Computed values

Formula  Space group  Case  Theory  Remark  Result  measured
LiPt7  Fm-3m  under uniaxial strain of +1.6% in the [110] direction, other dimensions fixed  DFT-PBE  -  density of states within about 0.2 eV of the Fermi level 1.185 states/eV per atom; energy relative to the unstrained cell 3.797 meV/atom; uniaxial stress, positive in tension 4.936 GPa  -
PbCaZrRuO6  F-43m  -  DFT-PBE  -  density of states within about 0.2 eV of the Fermi level 0.264 states/eV per atom; spin polarisation near the Fermi level -96.28 %  -
Cu2Co3Ni3  P-4m2  -  DFT (r2SCAN)  -  density of states within about 0.2 eV of the Fermi level 0.929 states/eV per atom; spin polarisation near the Fermi level -69.58 %; largest spin moment on one atom 1.970 μB  -
YNi5  P6/mmm  +3% biaxial strain in the (0001) plane  DFT-PBEsol  -  density of states within about 0.2 eV of the Fermi level 1.143 states/eV per atom; spin polarisation near the Fermi level -18.97 %; largest spin moment on one atom 0.296 μB; energy relative to the unstrained cell 20.77 meV/atom; mean in-plane stress, positive in tension 8.018 GPa  -
rock-salt ScN  Fm-3m  constrained to the HfN lattice  DFT-PBEsol  -  density of states within about 0.2 eV of the Fermi level 0.026 states/eV per atom; shear modulus (Hill average) 157.2 GPa; Young's modulus (Hill average) 370.4 GPa; elastic constant C11 382.1 GPa; elastic constant C12 96.72 GPa; elastic constant C44 167.7 GPa  -
CoAl2  P-3m1  external pressure of 4 GPa  DFT-PBEsol  -  density of states within about 0.2 eV of the Fermi level 0.612 states/eV per atom; spin polarisation near the Fermi level -0.86 %; largest spin moment on one atom 0.385 μB  -
GePb3C3Sn  Pm  -  DFT-PBE  -  density of states within about 0.2 eV of the Fermi level 0.183 states/eV per atom  -
Sc2TaSbN4  P-6m2  -  DFT-PBEsol  -  density of states within about 0.2 eV of the Fermi level 0.193 states/eV per atom  -
Ru2Co  C2/c  constrained to the Ru2Rh lattice  DFT (LDA)  -  density of states within about 0.2 eV of the Fermi level 1.165 states/eV per atom; spin polarisation near the Fermi level -7.06 %  -
Ti2V2Si3Ge  Pm  -2.4% uniaxial deformation along [100]  PW91  -  density of states within about 0.2 eV of the Fermi level 0.707 states/eV per atom  -
Ti3Nb2C2N3  Imm2  -2.25% (001) biaxial strain  DFT-PBEsol  -  density of states within about 0.2 eV of the Fermi level 0.382 states/eV per atom; energy relative to the unstrained cell 19.98 meV/atom; mean in-plane stress, positive in tension -14.42 GPa  -
TiTaSiGe  Pmm2  -  DFT (LDA)  -  density of states within about 0.2 eV of the Fermi level 0.509 states/eV per atom  -
Ag4Cd2CS2  P4/mmm  external pressure of 1.5 GPa  DFT-PBEsol  doubtful  density of states within about 0.2 eV of the Fermi level 0.327 states/eV per atom  -
fct CoPt  -  -  revPBE  -  density of states within about 0.2 eV of the Fermi level 1.052 states/eV per atom; mean Fermi velocity 4.032 10⁵ m/s; spin polarisation near the Fermi level -62.36 %; largest spin moment on one atom 1.879 μB  ordered moment 1.7 μB (for Co, on a powder)
VTiTe4  P2/m  -  DFT-PBE  -  density of states within about 0.2 eV of the Fermi level 0.569 states/eV per atom; spin polarisation near the Fermi level 56.47 %; largest spin moment on one atom 1.954 μB  -
RuCuNb2  P4/mmm  -  DFT-PBE  -  density of states within about 0.2 eV of the Fermi level 0.790 states/eV per atom; mean Fermi velocity 3.319 10⁵ m/s  -
Hf3Bi2S3  P-62m  -  r²SCAN+rVV10  -  density of states within about 0.2 eV of the Fermi level 0.164 states/eV per atom  -
MnCuTe2  P-3m1  -  DFT-PBEsol  -  density of states within about 0.2 eV of the Fermi level 0.651 states/eV per atom; mean Fermi velocity 4.042 10⁵ m/s; spin polarisation near the Fermi level -19.37 %; largest spin moment on one atom 3.594 μB  -
HfSnSe2Te2  -  sheet  DFT (LDA)  -  density of states within about 0.2 eV of the Fermi level 0.265 states/eV per atom  -
CdAuAlO4  R3m  on the lattice of ZnAuAlO4  WC  -  density of states within about 0.2 eV of the Fermi level 0.245 states/eV per atom  -
gamma-TiH  P4_2/mmc  -  DFT-PBEsol  -  density of states within about 0.2 eV of the Fermi level 0.562 states/eV per atom; mean Fermi velocity 2.550 10⁵ m/s  -
GeSi2C2Sn  Cm  -0.75% (100) biaxial strain  DFT-PBEsol  -  density of states within about 0.2 eV of the Fermi level 0.122 states/eV per atom; energy relative to the unstrained cell 1.469 meV/atom; mean in-plane stress, positive in tension -2.068 GPa  -
Zr3Al  P63/mmc  -  DFT (LDA)  -  density of states within about 0.2 eV of the Fermi level 0.874 states/eV per atom  -
SnGeSi  Imm2  under uniaxial strain of +3% in the [100] direction, other dimensions fixed  DFT (r2SCAN)  doubtful  density of states within about 0.2 eV of the Fermi level 0.029 states/eV per atom  -